NbO$_{2}$ [I4$_{1}$/amd] (-1% (110) biaxial strain) was studied in LDA, where its D(E) averaged from about 0.2 eV below to about 0.2 eV above E$_{F}$ equals 0.231 states/eV per atom, its E$_{strain}$ equals 1.990 meV per atom and its average in-plane normal stress (+ tensile, − compressive) equals -2.890 GPa.
Within HSE06@PBE, GaAlAsSb [P3m1] is found to have a calculated smallest direct gap of 0.744 eV.
cubic SrTiO3 [Pm-3m] was studied in GGA-PBEsol, where its calculated band gap equals 1.85 eV. Experiment gives it a band gap of 3.2 eV (bulk).
Cs2LuTa2O8 [P4/mmm] was studied in GGA-PBE, where its calculated band gap equals 0.00 eV.
Ti$_{3}$HfCN$_{3}$ [R3m] (+1% (0001) biaxial strain) was studied in PET-OMat-S (machine-learned potential), where its atomic volume equals 10.5 Å^3/atom.
Within AM05, CaCu5-type SrCu$_{5}$ [P6/mmm] is found to have a calculated band gap of 0.00 eV.
LaLuFe$_{2}$O$_{6}$ [R32] was studied in GGA-PBEsol, where its D(E) averaged from about 0.2 eV below to about 0.2 eV above E$_{F}$ equals 0.543 states/eV per atom, its spin polarization near E$_{F}$ equals -67.73 % and its maximum local spin moment equals 2.362 μ_B.
Fe2GaAl [P4/mmm] was studied in r²SCAN, where its magnetization M equals 0.98 μB/atom.
Within SevenNet-0 (machine-learned potential), Fe$_{2}$CoNi$_{5}$ [Pmmm] is found to have an isotropic shear modulus μ (Hill approximation) of 52.12 GPa and an aggregate Young's modulus Y (VRH) of 141.7 GPa.
Hf$_{4}$MoTa$_{5}$Si$_{6}$ [P3] was studied in GGA-PBEsol, where its ΔE$_{f}$ equals -0.64 eV atom⁻¹.
HfGeO4 [I-4m2] was studied in SevenNet-l3i5 (machine-learned potential), where its atomic volume equals 12.6 Å^3/atom. In experiments on HfGeO4 (I41/a), the volume is 10.34 Å³/atom (diffraction).
Within SevenNet-l3i5 (machine-learned potential), LuNi$_{5}$ [P6/mmm] (applied [0001]–[11$\bar{2}$0] shear of +1.12%) is found to have an E$_{strain}$ of 0.333 meV per atom and a tangential stress of 0.720 GPa.